Calculated properties

Q: What does PBEsol give for SiSn in P63mc?
A: The calculated direct band gap is 0.334 eV.

Q: What does PBE give for Hf1 S8 Sn1 Zr2 in I$\bar{4}$?
A: The orientationally averaged effective hole mass (harmonic average) is 0.552 mₑ.

Q: What does PBEsol give for Cd1 Hg1 Mg1 Se3 in P3m1?
A: The ΔE$_f$ is -0.7 eV atom⁻¹.

Q: What does PBEsol give for B2 Fe2 Ni1 Pd1 in Cm?
A: The shortest Ni–neighbor distance in the first coordination shell is 2.068 Å and the largest Ni–ligand distance in the first coordination shell is 2.132 Å.

Task: estimate the PBE+U result for Mn4AlSiO8 in P-1.
Answer: ΔE$_f$ -2.5 eV atom⁻¹

Q: What does GLLB-SC give for Cd1 F3 H1 Mg1 in Cmcm (+1.5% biaxial strain in the (001) plane)?
A: The m$_e$* is 1.25 mₑ.

Task: estimate the PBEsol result for CdZnSi2O6 in R3 (+1.5% biaxial strain in the (0001) plane).
Answer: calculated bandgap 2.9 eV

Q: What does PBEsol+D3 give for O1 S3 Zn4 in Cm (-1.2% biaxial strain in the (010) plane)?
A: The m$_e$* is 0.19 mₑ.

Task: estimate the PBE+D3(BJ) result for S1 Se2 Te1 Ti2 in P3m1 (at 4 GPa).
Answer: lattice parameter a 3.378 Å, c-axis lattice parameter 12.06 Å, mass density 5.760 g/cc, average nearest-neighbor distance ⟨d$_{NN}$⟩ 2.519 Å, shortest S–neighbor distance in the first coordination shell 2.398 Å and largest S–ligand distance in the first coordination shell 2.398 Å

Task: estimate the LDA result for Mo4 Se3 in R$\bar{3}$m.
Answer: ΔE$_f$ 0.1 eV atom⁻¹

Q: What does SevenNet-0 (machine-learned potential) give for C3 Nb1 Si2 in P3m1?
A: The lowest Γ-point phonon frequency excluding acoustic modes (imaginary reported as negative) is 63.37 1/cm.

As measured, unstrained In (A6, I4/mmm) has a density of 7.31 g/cm³ (298 K).
Task: estimate the PBE result for face-centered tetragonal indium (+2.4% biaxial strain in the (001) plane).
Answer: mass density 6.802 g/cc, average nearest-neighbor distance ⟨d$_{NN}$⟩ 3.360 Å and out-of-plane strain ε$_⊥$ for the (001) orientation -2.780 %

Task: estimate the r2SCAN result for Hf1 O9 Pb3 Ti2 in Cmmm (at 8 GPa).
Answer: orientationally averaged effective hole mass (harmonic average) 0.460 mₑ

Q: What does PBE give for Ca4 Mn2 O11 Sc2 in P4/mmm (remark: not the ground state)?
A: The ΔE$_f$ is -2.6 eV atom⁻¹.

Task: estimate the r2SCAN result for C1 N1 Nb2 in C2/m (+4.5% uniaxial strain along [100]).
Answer: volume per atom 11 Å³ per atom

As measured, unstrained Ag3In (Pm-3m) has a volume of 17.79 Å³/atom (diffraction).
Q: What does LDA give for Ag3In in P-3m1 (-2.4% biaxial strain in the (0001) plane)?
A: The volume per atom is 17 Å³ per atom.